With BLYP, we obtain for Mn5InAl4 (space group P4/mmm) a magnetic moment of 1.12 Bohr magnetons per atom.
With rev-vdW-DF2, we obtain for 1T-niobium(IV) sulfide (space group P-3m1) (under 1 GPa pressure) an atomic volume of 18.8 A^3/atom.
With r²SCAN, we obtain for K4CdCl6 (space group R-3c) (+1.5% biaxial strain in the (0001) plane) a total energy per atom referenced to zero strain of 1.057 meV atom⁻¹ and an average in-plane stress (σ_xx + σ_yy)/2 (tensile > 0) of 0.530 GPa.
With r²SCAN, we obtain for Gd2S3-type Y2O3 (space group Pnma) (+0.8% biaxial strain in the (001) plane) a maximum first-shell O–neighbour separation r_max of 2.624 Å and a lattice strain perpendicular to the (001) planes of -0.804 %.
Calculations on β-cobalt metal (-3% strain along [001], no Poisson relaxation) with PBEsol+SOC yield an average DOS within approximately ±0.2 eV of the Fermi level of 1.143 states/eV per atom, a maximum spin magnetic moment on a single atom of 1.576 μB and a maximum absolute site-resolved orbital moment m_orb of 0.062 μB. In experiments on Co (cubic close-packed (fcc), nanocrystalline, Fm-3m), the ordered moment is 1.8 μB (film, 21.6 nm, for Co, 300 K, SQUID magnetometry).
With SevenNet-l3i5 (machine-learned potential), we obtain for CsTmS2 (space group R-3m) ((0001)-plane biaxial strain: +2%) a total energy per atom referenced to zero strain of 5.959 meV atom⁻¹ and an average in-plane stress (σ_xx + σ_yy)/2 (tensile > 0) of 1.629 GPa.
With HSE06, we obtain for Cs6TaNbSe8 (space group P-43m) (fixed Cs6TaNbPo8 cell) a calculated band gap E_g of 2.90 eV.
With r²SCAN, we obtain for face-centered cubic metallic silver a B_0 of 103 GPa. When it is measured, the bulk modulus is 104 GPa (300 K).